Crystal & Symmetry & System & Theory & Remark & Result & lab value \\
\hline
LaNiRuSi$_{2}$ & No. 119 & keeping the LaNiRuGe$_{2}$ lattice & DFT (r2SCAN) & - & mean distance to the nearest neighbour 2.552 Å; mean distance from the Si site to its 4 nearest neighbours 2.375 Å & - \\
Nb$_{2}$Ru$_{2}$CN$_{3}$ & No. 10 & - & DFT (PBEsol) & - & density of states within about 0.2 eV of the Fermi level 0.423 states/eV per atom; shear modulus (Hill average) 123.6 GPa; Young's modulus (Hill average) 328.5 GPa; Poisson's ratio (Hill average) 0.329; longitudinal speed of sound in a polycrystal 7.324 km/s; transverse speed of sound in a polycrystal 3.696 km/s & - \\
Ti$_{2}$N & No. 166 & - & DFT (PBEsol) & without LO-TO splitting & top optical phonon 635 cm⁻¹ & - \\
NbRhCo$_{4}$ & No. 216 & - & PBEsol+DMFT & - & largest lasting moment of a d shell in the paramagnet 0.634 μB; largest instantaneous moment of a d shell 1.749 μB; mass enhancement of the quasiparticles 1.879 & - \\
In$_{2}$Ga$_{2}$TeSe$_{5}$ & No. 8 & - & PET-OMat-S+D3(BJ) (machine-learned potential) & - & energy of formation -0.5 eV per atom & - \\
Ga$_{2}$NSb & No. 115 & - & DFT (LDA) & - & volume 18 Å³ per atom & - \\
InTi$_{3}$Ag$_{2}$ & No. 123 & - & optB88-vdW & - & density of states within about 0.4 eV of the Fermi level 1.200 states/eV per atom; spin polarisation near the Fermi level 0.81 %; largest spin moment on one atom 0.731 μB & - \\
brookite TiO$_{2}$ & No. 61 & under +2.25% shear between [100] and [001] & N12 & - & energy relative to the unstrained cell 1.709 meV/atom; shear stress 2.302 GPa & - \\
TaNi$_{6}$Ga & No. 123 & - & r2SCAN+rVV10 & - & volume 11 Å³ per atom & - \\
beta-TeO$_{3}$ & - & P = 6 GPa & sX-LDA & - & calculated band gap 3.1 eV & TeO3 (VF3-type rhombohedral (phase I, beta-TeO3), R-3c) at ambient pressure: band gap 3.25 eV (powder) \\
CuNiP & No. 129 & - & vdW-DF3-opt1 & - & volume 12 Å³ per atom & - \\
BaMgAu$_{2}$Ga$_{2}$ & No. 164 & - & DFT (LDA) & - & calculated band gap 0.0 eV & - \\